Q: What does r2SCAN meta-GGA give for a vanadium-on-Hg substitution (site 4 of 4) in Hg$_{7}$STe$_{6}$ (I$\bar{4}$m2) (site fraction 1/14)?
A: The lattice parameter a is 4.596 Å, the length of lattice vector c is 44.74 Å, the average bond length at the dopant site (4 nearest neighbors) is 2.685 Å and the ΔV$_{atom}$/V$_{atom}$ is -0.850 %.

Task: estimate the r2SCAN+D3(BJ) result for ordered Ga$_{0.75}$Al$_{0.25}$Se$_{0.625}$S$_{0.375}$ (P3m1).
Answer: lattice parameter a 3.686 Å and length of lattice vector c 31.88 Å

Task: estimate the r2SCAN meta-GGA result for a Sb-on-Nb substitution in NbMo$_{2}$CrN$_{4}$ (P3m1) (site fraction 1/4).
Answer: lattice parameter a 2.820 Å, length of lattice vector c 11.50 Å, average bond length at the dopant site (6 nearest neighbors) 2.445 Å and ΔV$_{atom}$/V$_{atom}$ 2.156 %

Q: What does r2SCAN meta-GGA give for a W-on-Zr substitution in ZrMn$_{4}$In (F$\bar{4}$3m) (site fraction 1/4) (remark: doubtful)?
A: The lattice parameter a is 7.121 Å, the average bond length at the dopant site (16 nearest neighbors) is 2.911 Å and the ΔV$_{atom}$/V$_{atom}$ is -13.40 %.

Task: estimate the r2SCAN meta-GGA result for a Pb-on-In substitution (next to 12 Cu, 3 In and 1 Mg) in MgCu$_{8}$In$_{3}$ (P3m1) (site fraction 1/9).
Answer: lattice parameter a 5.051 Å, length of lattice vector c 7.902 Å, average bond length at the dopant site (16 nearest neighbors) 2.991 Å and ΔV$_{atom}$/V$_{atom}$ 1.017 %

Task: estimate the DFT (PBEsol) result for Mg$_{6}$InBi$_{5}$ (P$\bar{1}$).
Answer: lattice parameter a 6.688 Å, cell length b 6.721 Å, length of lattice vector c 7.812 Å, ρ 6.731 g cm⁻³, mean NN distance 2.986 Å and separation of the closest pair of atoms 2.964 Å

Q: What does r2SCAN meta-GGA give for a Li-on-Cu substitution in cubic perovskite KCuF$_{3}$ (site fraction 1/7)?
A: The lattice parameter a is 3.987 Å, the average bond length at the dopant site (6 nearest neighbors) is 2.066 Å and the ΔV$_{atom}$/V$_{atom}$ is -0.915 %.

Q: What does r2SCAN meta-GGA give for V$_{2}$WNi (P4/mmm)?
A: The lattice parameter a is 4.130 Å, the length of lattice vector c is 3.102 Å, the ρ is 10.81 g cm⁻³, the mean NN distance is 2.583 Å and the average distance d$_{avg}$ from W to the 14 nearest atoms is 2.753 Å.

As measured, Yb2O2S (P-3m1) has a = 3.722 Å (powder XRD).
Q: What does r2SCAN meta-GGA give for Yb$_{2}$O$_{2}$S (P$\bar{3}$m1)?
A: The lattice parameter a is 3.723 Å and the length of lattice vector c is 6.538 Å.

Q: What does r2SCAN meta-GGA give for a Bi-on-Mn substitution in hexagonal MnCoGe (P6$_{3}$/mmc) (site fraction 1/12)?
A: The lattice parameter a is 4.056 Å, the length of lattice vector c is 5.655 Å and the ΔV$_{atom}$/V$_{atom}$ is 5.579 %.

Q: What does r2SCAN meta-GGA give for SrLa2Sn2 (P4/mbm)?
A: The lattice parameter a is 9.072 Å and the length of lattice vector c is 4.203 Å.

Q: What does r2SCAN meta-GGA give for Ca$_{4}$PdIn (C2/c)?
A: The lattice parameter a is 9.210 Å, the cell length b is 14.01 Å, the length of lattice vector c is 6.053 Å, the ρ is 3.465 g cm⁻³, the mean NN distance is 3.076 Å and the conventional unit-cell parameter β is 110.5 degrees.

Q: What does r2SCAN meta-GGA give for MgY2Rh (P4/mmm)?
A: The lattice parameter a is 3.503 Å and the length of lattice vector c is 7.821 Å.

Q: What does r2SCAN meta-GGA give for a S-on-Se substitution (6-fold site) in ScAgSe$_{2}$ (R3m) (site fraction 1/14)?
A: The lattice parameter a is 3.904 Å, the length of lattice vector c is 21.36 Å, the average bond length at the dopant site (6 nearest neighbors) is 2.623 Å and the ΔV$_{atom}$/V$_{atom}$ is -1.169 %.

Q: What does r2SCAN meta-GGA give for a Pt-on-Mo substitution in Mo$_{2}$GaC MAX phase (P6$_{3}$/mmc) (site fraction 1/16)?
A: The lattice parameter a is 3.038 Å, the length of lattice vector c is 13.30 Å, the average bond length at the dopant site (3 nearest neighbors) is 2.447 Å and the ΔV$_{atom}$/V$_{atom}$ is 0.138 %.

Task: estimate the r2SCAN meta-GGA result for Sr6SeTe5 (C2/m).
Answer: lattice parameter a 8.130 Å, cell length b 14.08 Å and length of lattice vector c 8.127 Å

Task: estimate the DFT (PBEsol) result for a Ge-on-Si substitution in Mn$_{2}$Ni$_{3}$Si (P6$_{3}$/mmc) (site fraction 1/6).
Answer: lattice parameter a 4.705 Å, length of lattice vector c 7.290 Å, average bond length at the dopant site (6 nearest neighbors) 2.337 Å and ΔV$_{atom}$/V$_{atom}$ 0.753 %

Task: estimate the DFT (PBEsol) result for Sb substituting for Si (site 4 of 4) in SiO2 (C2) (12.5% Sb).
Answer: lattice parameter a 7.829 Å, cell length b 11.47 Å, length of lattice vector c 4.938 Å, average bond length at the dopant site (4 nearest neighbors) 1.982 Å and ΔV$_{atom}$/V$_{atom}$ 1.533 %

Q: What does r2SCAN meta-GGA give for a Ni-on-Ge substitution in C11b MoGe$_{2}$ (site fraction 1/18)?
A: The lattice parameter a is 3.299 Å, the length of lattice vector c is 8.234 Å, the average bond length at the dopant site (10 nearest neighbors) is 2.662 Å and the ΔV$_{atom}$/V$_{atom}$ is -0.712 %.

Q: What does r2SCAN meta-GGA give for a P-on-N substitution (next to 2 Nb and 4 Ti) in Ti$_{3}$Nb$_{2}$C$_{2}$N$_{3}$ (I4/mmm) (site fraction 1/15)?
A: The lattice parameter a is 3.095 Å, the length of lattice vector c is 21.97 Å, the average bond length at the dopant site (6 nearest neighbors) is 2.405 Å and the ΔV$_{atom}$/V$_{atom}$ is 2.479 %.

Q: What does r2SCAN meta-GGA give for VPt2Pd6 (Fmmm)?
A: The lattice parameter a is 3.867 Å, the cell length b is 11.68 Å and the length of lattice vector c is 11.72 Å.

Task: estimate the r2SCAN meta-GGA result for ZrRuNiIn (F$\bar{4}$3m).
Answer: lattice parameter a 6.381 Å

Q: What does r2SCAN meta-GGA give for an As-on-N substitution (site 1 of 3) in Ba$_{5}$CrN$_{5}$ (C2/m) (site fraction 1/20)?
A: The lattice parameter a is 10.63 Å, the cell length b is 11.80 Å, the length of lattice vector c is 9.718 Å, the average bond length at the dopant site (6 nearest neighbors) is 3.073 Å and the ΔV$_{atom}$/V$_{atom}$ is 4.352 %.

Q: What does r2SCAN meta-GGA give for a vanadium-on-Ti substitution (site 2 of 2) in D024 TiPd$_{3}$ (site fraction 1/12)?
A: The lattice parameter a is 5.510 Å, the length of lattice vector c is 8.980 Å, the average bond length at the dopant site (12 nearest neighbors) is 2.769 Å and the ΔV$_{atom}$/V$_{atom}$ is 0.030 %.